Calculations on a neutral Sb vacancy in B1 scandium antimonide (32-atom cell) with DFT (PBE) yield a mean outward relaxation of the nearest neighbours around the defect of 0.046 Å and a maximum host-atom displacement Δr$_{max}$ of 0.046 Å.

Calculations on a neutral Ru vacancy in trigonal Ba$_{3}$CaO$_{9}$Ru$_{2}$ [P$\bar{3}$m1] (30-atom cell, from the pure elements) with r2SCAN meta-GGA (remark: doubtful: it includes the strain energy of another functional's geometry) yield a defect formation enthalpy ΔH$_{f}$ of 8.54 eV.

Measurements on ZrO2 (α, monoclinic, P21/c) find a density of 5.68 g/cm³ (293 K). With DFT (PBEsol), we obtain for orthorhombic zirconium dioxide (ZrO$_{2}$) [Pnma] a lattice parameter a of 6.490 Å, a b-axis length of 4.005 Å, a length of lattice vector c of 9.678 Å, a mass density of 3.253 g cm⁻³, a mean nearest-neighbour distance of 1.992 Å and a minimum distance between any two atoms of 1.949 Å.

With PBEsol+D3(BJ), we obtain for monoclinic Al$_{2}$As$_{4}$GaIn$_{2}$P [Cm] (remark: doubtful: it includes the strain energy of another functional's geometry) an enthalpy of formation of -0.23 eV/atom.

Calculations on the (100) surface of FePtPd2Ni2 [C2] (6.5 Å film) with DFT (PBE) yield a DOS within ~0.2 eV of E$_{F}$ of 1.137 states/eV per atom, a degree of spin polarisation around E$_{F}$ of -68.41 % and a max. atomic spin moment m$_{s}$ of 3.167 μ_B.

Calculations on the (110) rocksalt tin monoselenide surface (10.5 Å film) with DFT (PBEsol) yield a mean nearest-neighbour distance of 2.858 Å, a slab thickness between the outermost nuclei of 8.153 Å and a minimum distance between any two atoms of 2.826 Å.

Calculations on monoclinic AsPTe$_{3}$ [C2/m] with r2SCAN meta-GGA yield a computed E$_{gap}$ of 0.34 eV.

With PET-MAD-S 1.6 (machine-learned potential), we obtain for the (11$\bar{2}$0) rhombohedral ordered In$_{0.5}$Al$_{0.5}$Sb surface [R3m] (9.0 Å film) a surface energy σ of 0.53 J m-2.

With SCAN, we obtain for a 2D slab of rhombohedral BiSbSnTe$_{4}$ [R3m] (1 layer) a CBM depth below vacuum of 4.34 eV.

Calculations on a Mn-for-Ni substitution (site 3 of 3) in orthorhombic Co$_{3}$Fe$_{2}$Ni$_{3}$ [Pmmm] (16.7% Mn) with DFT (PBE) yield a lattice parameter a of 3.563 Å, a b-axis length of 3.490 Å, a length of lattice vector c of 7.235 Å, a mean distance between the dopant and its 12 nearest neighbours of 2.542 Å and a per-atom volume change ΔV/V$_{0}$ of 1.323 %.

Calculations on rhombohedral CeO$_{2}$S$_{2}$Zr [R3m] with HSE06 hybrid DFT yield a computed smallest direct gap of 2.331 eV.

With r2SCAN meta-GGA, we obtain for neutral interstitial O in STAS (Al$_{3}$O$_{14}$Si$_{2}$Sr$_{3}$Ta) (46-atom cell, from the pure elements) a defect formation enthalpy ΔH$_{f}$ of 1.40 eV.

Experimentally, Ge2LaPd2 (I4/mmm) has a = 4.338, c = 10.063 Å (CeAl2Ga2 type). With r2SCAN meta-GGA, we obtain for tetragonal Ge$_{2}$LaPd$_{2}$ [I4/mmm] a lattice parameter a of 4.384 Å and a length of lattice vector c of 10.13 Å.

Measurements on Ni3Zr (P63/mmc) find a = 5.327, c = 4.321 Å (Ni3Sn type, powder, X-ray diffraction). With r2SCAN meta-GGA, we obtain for Ni3Sn-type Ni$_{3}$Zr a lattice parameter a of 5.268 Å and a length of lattice vector c of 4.267 Å.

Calculations on a (010) film of YScInN3 (about 7 Å thick (on the ordered crystal's own axes), with Al for the outermost Y) with HSE06 hybrid DFT yield a computed smallest direct gap of 1.859 eV.

Calculations on orthorhombic IrPdSi$_{2}$ [Pmn2$_{1}$] with DFT (PBE) (remark: doubtful: it includes the strain energy of another functional's geometry) yield an enthalpy of formation of -0.62 eV/atom.

Calculations on the (001) surface of rock-salt TiN [Fm-3m] (6.3 Å film) with WC yield a DOS within ~0.2 eV of E$_{F}$ of 0.397 states/eV per atom.

With DFT (PBE), we obtain for the (100) surface of ZrTiCoSi2 [I-4m2] (5.7 Å film) a mean nearest-neighbour distance of 2.462 Å, a slab thickness between the outermost nuclei of 4.478 Å and a minimum distance between any two atoms of 2.284 Å.

Calculations on CsSbF6 [R-3] with optB88-vdW yield a computed E$_{gap}$ of 4.24 eV.

With MEAM (force field), we obtain for monoclinic CoNi$_{6}$ [C2/m] an average volume per atom of 11.0 Å³/atom.

With DFT-LDA, we obtain for the (001) FeB-type manganese monoboride surface (6.1 Å film) a DOS within ~0.2 eV of E$_{F}$ of 0.897 states/eV per atom, a degree of spin polarisation around E$_{F}$ of 35.11 % and a max. atomic spin moment m$_{s}$ of 2.022 μ_B.

With PBE+D3(BJ), we obtain for neutral interstitial H in trigonal S$_{2}$SeSn$_{2}$Te [P3m1] (36-atom cell, from the pure elements) a defect formation enthalpy ΔH$_{f}$ of 0.35 eV.

In the lab, Ni (Fm-3m) shows a mean surface energy of 1.9 J/m² (solid-vapour, near melting point). With DFT (PBEsol), we obtain for the (111) surface of Ni [Fm-3m] (16.0 Å film) a surface energy σ of 2.31 J m-2.

As measured, TaS2 (P-3m1) has a work function of 5.2 eV. Calculations on a sheet of 1T-TaS2 [P-3m1] (1 layer) with optB88-vdW yield a WF of 5.24 eV.